Calculated properties

ferroelectric LiNbO3 in R3c; GGA-PBE; theoretical direct gap E_g^dir 3.59 eV [expt.: smallest direct gap 3.8 eV (single crystal, optical absorption)]
BaGa4Se7 in Pc; rVV10; theoretical direct gap E_g^dir 1.25 eV [expt.: band gap 2.73 eV]
BaV2O5(SeO3) in Pnma, on the r2SCAN structure; HISS; theoretical direct gap E_g^dir 3.95 eV [expt.: band gap 2.13 eV (powder, UV-vis diffuse reflectance)]
orthorhombic GeN₂Zn in Pna2₁, structure relaxed at the r²SCAN level; HSE06 hybrid DFT; theoretical direct gap E_g^dir 3.25 eV [expt.: band gap 3.3 eV (approximate value)]
CuIn₃K₂Se₆ in C2/c; GGA-PBEsol; theoretical direct gap E_g^dir 0.72 eV
TbIG (Fe₅O₁₂Tb₃); HSEsol (remark: 4f levels left out); theoretical direct gap E_g^dir 3.15 eV
CdI2-type GeI2 in P-3m1; SCAN; theoretical direct gap E_g^dir 2.29 eV [expt.: band gap 2.59 eV (optical measurement)]
Ag₅IO₆ in R3̄c, structure relaxed at the r²SCAN level; CAM-B3LYP; theoretical direct gap E_g^dir 4.13 eV [expt.: band gap 1.4 eV (optical)]
trigonal Se in P3221; r²SCAN+D4; theoretical direct gap E_g^dir 1.34 eV [expt.: smallest direct gap 1.95 eV (at an unstated temperature)]
CdP₂Si in I4̄2d, structure relaxed at the r²SCAN level; B3LYP; theoretical direct gap E_g^dir 2.58 eV [expt.: smallest direct gap 2.75 eV (chalcopyrite, 300 K, electroreflectance)]
half-Heusler NiSbY; r2SCAN meta-GGA; theoretical direct gap E_g^dir 1.29 eV
Cl₂Cu₃H₆MgO₆ in P3̄m1; B3LYP; theoretical direct gap E_g^dir 3.72 eV
cadmium ferrite (CdFe₂O₄), geometry: r2SCAN+U; G0W0 from HSE06; theoretical direct gap E_g^dir 4.21 eV [expt.: CdFe2O4 (alloy, Fd-3m): smallest direct gap 2.1 eV (film, 130 nm, optical absorption)]
AlO₃Pr in R3̄c; optB86b-vdW (remark: 4f levels left out); theoretical direct gap E_g^dir 4.13 eV
Bi₇F₁₁O₅ in C2; vdW-DF2; theoretical direct gap E_g^dir 3.72 eV [expt.: band gap 4.05 eV (UV-vis diffuse reflectance)]
Pb2(VO)3(SeO3)5 in Pnma, on the r2SCAN+U structure; mBJ; theoretical direct gap E_g^dir 3.38 eV
GeP₄Rb₄Se₁₂ in Pca2₁, geometry optimized at the r²SCAN+rVV10 level; r²SCAN0; theoretical direct gap E_g^dir 3.10 eV
CdMoTeO6 in P-421m; r²SCAN+rVV10; theoretical direct gap E_g^dir 3.54 eV [expt.: band gap 3.59 eV (tetragonal)]
orthorhombic GdO₃Sc; HSE06 hybrid DFT; theoretical direct gap E_g^dir 6.22 eV
Ta2NiS5 in Cmcm; vdW-DF2; theoretical direct gap E_g^dir 0.14 eV [expt.: band gap 0.27 eV (orthorhombic layered Cmcm, single crystal, infrared spectroscopy)]
Hg3AsS4Cl in P63mc; r²SCAN-L; theoretical direct gap E_g^dir 1.91 eV
orthorhombic Se₂Si in Ibam; DFT-LDA; theoretical direct gap E_g^dir 1.46 eV
α-As₂Te₃; BEEF-vdW; theoretical direct gap E_g^dir 0.53 eV [expt.: band gap 1.0 eV (298 K)]
corundum-type Mg4Ta2O9 in P-3c1, on the r2SCAN structure; evGW0; theoretical direct gap E_g^dir 7.30 eV